DFT results

Task: estimate the r2SCAN+D4 result for GeLiSSe (P1, No. 1).
Answer: cell volume per atom 22.2 Å^3/atom

Task: estimate the r²SCAN result for BaRh2Th (Pmmn, No. 59).
Answer: cell volume per atom 26.6 Å^3/atom

Task: estimate the r²SCAN result for O5Ta2 (I4/mmm, No. 139).
Answer: cell volume per atom 14.2 Å^3/atom
In experiments on O5Ta2 (Pmmm), the volume is 12.73 Å³/atom (diffraction).

Q: What does r²SCAN give for GaInN4SnZn (I-4, No. 82)?
A: The cell volume per atom is 13.4 Å^3/atom.

Q: What does r²SCAN give for Pr2CuGe6H4 (C2/m)?
A: The cell volume per atom is 17.0 Å^3/atom.

Task: estimate the r²SCAN result for GaHf2NbOs4 (P4/mmm, No. 123).
Answer: cell volume per atom 16.0 Å^3/atom

Task: estimate the r2SCAN+rVV10 result for alpha-GaHO2.
Answer: cell volume per atom 8.1 Å^3/atom
In the lab, it shows a volume of 8.21 Å³/atom (303 K, diffraction).

Q: What does r²SCAN give for Ag2InLa (Fm-3m, No. 225)?
A: The cell volume per atom is 23.3 Å^3/atom.
When it is measured, the volume is 22.90 Å³/atom (diffraction).

Task: estimate the r2SCAN+rVV10 result for AsNThZn (P4/nmm, No. 129).
Answer: cell volume per atom 18.6 Å^3/atom

Q: What does r²SCAN give for Al32O45 (R32, No. 155)?
A: The cell volume per atom is 8.8 Å^3/atom.

Task: estimate the r²SCAN result for CuMnS2 (Cm, No. 8).
Answer: cell volume per atom 17.4 Å^3/atom

Task: estimate the HSE06 result for MgO6Zn5 (P63cm, No. 185).
Answer: cell volume per atom 11.9 Å^3/atom

Q: What does r²SCAN give for Ce2Mo3O12 (P-421m, No. 113)?
A: The cell volume per atom is 18.5 Å^3/atom.

Task: estimate the r2SCANh result for Ba7CuNb16O48 (Pm, No. 6).
Answer: cell volume per atom 13.7 Å^3/atom

Task: estimate the r²SCAN result for BaSe3Si (Pnma, No. 62).
Answer: cell volume per atom 28.2 Å^3/atom

Task: estimate the r²SCAN result for Co3Ga13Rb2 (Pmma, No. 51).
Answer: cell volume per atom 18.9 Å^3/atom